PET-OMat-S (machine-learned potential) run on WCo7 in #225 finished: bulk modulus = 187 GPa
GGA-PBEsol run on In2GaAlP4 in P3m1 finished: bulk modulus = 74 GPa
PET-OMAD-S (machine-learned potential) run on MgCd5S3Te3 in #156, on the lattice of MgHg5S3Te3 finished: bulk modulus = 43 GPa
PET-OMat-S (machine-learned potential) run on TiSb in P213, on the lattice of ZrSb finished: bulk modulus = 50 GPa
r2SCAN+D3(BJ) run on C4H12F2CuN20 in #104 finished: bulk modulus = 29 GPa
r2SCAN meta-GGA run on MgAu2SiS2Se2 in #5 finished: bulk modulus = 26 GPa
HSE06 hybrid DFT run on VSi2 in #139, on the lattice of VGe2 finished: bulk modulus = 99 GPa; vs observed: unstrained VSi2 (P6222): bulk modulus 167.2 GPa (single crystal, Hill average of measured single-crystal elastic constants)
PET-OMat-S (machine-learned potential) run on Au2AgCu2Zn2 in #12 finished: bulk modulus = 113 GPa